Calculations on Ni<sub>14</sub>CrW (P4/mmm, #123) with r²SCAN with spin–orbit coupling yield a m<sub>orb</sub>(W) for M ∥ c of 0.003 μ_B, a m<sub>orb</sub>(Cr) for M ∥ c of 0.009 μ_B, a m<sub>L</sub>(W) with spins along the a direction of -0.001 μ_B and a m<sub>L</sub>(Cr) with spins along the a direction of 0.013 μ_B. Calculations on H<sub>O</sub> in zinc monoxide (under the most favorable growth conditions for the defect) with r²SCAN with HSE06 band edges (remark: further charges may be stable) yield a defect formation energy with E<sub>F</sub> halfway between the VBM and CBM of 0.39 eV. With r²SCAN+rVV10 with HSE06 band edges, we obtain for Mg<sub>Cu</sub> in TaCu<sub>2</sub>AgSe<sub>4</sub> (P-42m, #111) a N<sub>unpaired</sub> (q = -1) of 2. With r²SCAN shifted to the HSE06 gap, we obtain for CuGdKO<sub>3</sub> (C2/m, #12) a reciprocal dispersive power of 12. Calculations on Mo<sub>Hf</sub> in hafnium(IV) oxide (Pca2<sub>1</sub>, #29) (under the most favorable growth conditions for the defect) with r²SCAN with HSE06 band edges yield a defect formation energy with E<sub>F</sub> halfway between the VBM and CBM of 0.83 eV. With r²SCAN+rVV10, we obtain for monoclinic B<sub>4</sub>C(010) grown on orthorhombic ThS<sub>2</sub>(100) an interface dipole of -0.50 eV. With r²SCAN, we obtain for CuMn<sub>2</sub>Ti<sub>3</sub> (P4/mmm, #123) an A^U of 0.71. With r²SCAN, we obtain for Au<sub>2</sub>BaP<sub>4</sub> (Fddd, #70) a gold electric field gradient (V<sub>zz</sub>) of -74.0 ×10²¹ V/m² and an EFG asymmetry parameter η at the Au site of 0.01. With r²SCAN+rVV10, we obtain for O<sub>2</sub>RhF<sub>6</sub> (P-1, #2) a volume per atom of 13.2 A^3/atom. In experiments on it, the volume is 12.90 Å³/atom (diffraction). Calculations on CdAl4Sb4S (R3m) with HSE06 with spin–orbit coupling yield a thermopower S (undoped, a direction, 600 K) of 16 μV K⁻¹. With r²SCAN+rVV10, we obtain for NiLa<sub>6</sub>As<sub>2</sub> (P-62m, #189) a nickel electric field gradient (V<sub>zz</sub>) of 4.43 ×10²¹ V/m², an EFG asymmetry parameter η at the Ni site of 0.06, a magnitude of C<sub>Q</sub>(Ni) of 17.4 MHz, a highest ν<sub>NQR</sub>(Ni) of 8.69 MHz, an arsenic electric field gradient (V<sub>zz</sub>) of -2.24 ×10²¹ V/m² and an EFG asymmetry parameter η at the As site of 0.33. Calculations on the 193Ir Mössbauer spectrum of IrRbH<sub>2</sub>Cl<sub>8</sub> (P-1, #2) with r²SCAN+rVV10 yield a QS(Ir) of 3.50 mm/s, an iridium electric field gradient (V<sub>zz</sub>) of 22.5 ×10²¹ V/m² and an EFG asymmetry parameter η at the Ir site of 0.25. With r²SCAN with HSE06 band edges, we obtain for Nb<sub>Hf</sub> in Hf<sub>3</sub>Ba<sub>2</sub>O<sub>8</sub> (C2/m, #12) (Wyckoff position 4h (0, 0.26, 0.5)) a PL band width W(300 K) for hole capture by the 0 state of 0.73 eV. Calculations on Sc<sub>2</sub>GeS<sub>4</sub> (Pnma, #62) with r²SCAN with spin–orbit coupling yield a Seebeck coefficient at zero doping and 600 K with 1/τ(E) ∝ DOS(E) of 690 μV K⁻¹. With r²SCAN, we obtain for IrCo<sub>2</sub>Zr<sub>3</sub> (Cmmm, #65) an iridium electric field gradient (V<sub>zz</sub>) of 15.6 ×10²¹ V/m² and an EFG asymmetry parameter η at the Ir site of 0.29. Calculations on electrons in Mg<sub>7</sub>Ba<sub>6</sub>H<sub>26</sub> (Immm, #71) with r²SCAN with spin–orbit coupling yield a S (300 K, doping 1e+21 cm⁻³) of -24 μV K⁻¹. Calculations on HgS<sub>2</sub>O<sub>7</sub> (P2<sub>1</sub>/c, #14) with r²SCAN yield a mercury electric field gradient (V<sub>zz</sub>) of -7.64 ×10²¹ V/m², an EFG asymmetry parameter η at the Hg site of 0.31, a magnitude of C<sub>Q</sub>(Hg) of 71.5 MHz and a highest ν<sub>NQR</sub>(Hg) of 36.3 MHz. With r²SCAN, we obtain for TaVPt2 (P4/mmm) a stiffness matrix element C<sub>12</sub> of 223 GPa. With r²SCAN with spin–orbit coupling, we obtain for MnSr<sub>2</sub>O<sub>4</sub> (I4/mmm, #139) a m<sub>orb</sub>(Mn) for M ∥ c of -0.016 μ_B and a Mn orbital moment for magnetization along [1 −1 0] of -0.013 μ_B. Calculations on 1L-CdI<sub>2</sub>/1L-BiI<sub>3</sub> with HSE06 with a spin-orbit shift yield a calculated band gap E<sub>g</sub> of BiI<sub>3</sub> of 2.035 eV and a calculated band gap E<sub>g</sub> of CdI<sub>2</sub> of 3.116 eV. Calculations on Hf3O3N2 (Cmcm) with r²SCAN yield a polaron effective mass m*<sub>p</sub> (electron) of 2.5 m₀. With GW (G0W0@r²SCAN), we obtain for half-Heusler RhHfSb a calculated electronic band gap E<sub>g</sub> with SOC included of 1.36 eV. Calculations on AlGaIrRh (P4mm, #99) with r²SCAN yield a rhodium electric field gradient (V<sub>zz</sub>) of 0.47 ×10²¹ V/m², an iridium electric field gradient (V<sub>zz</sub>) of -2.65 ×10²¹ V/m², an EFG asymmetry parameter η at the Ir site of 0.00, a magnitude of C<sub>Q</sub>(Ir) of 52.3 MHz and a highest ν<sub>NQR</sub>(Ir) of 26.2 MHz. With r²SCAN with spin–orbit coupling, we obtain for Cr<sub>2</sub>ZnSe<sub>2</sub>S<sub>2</sub> (F-43m, #216) a m<sub>orb</sub>(Cr) for M ∥ c of -0.009 μ_B, a m<sub>orb</sub>(Se) for M ∥ c of 0.004 μ_B and a m<sub>L</sub>(Cr) with spins along the a direction of -0.009 μ_B.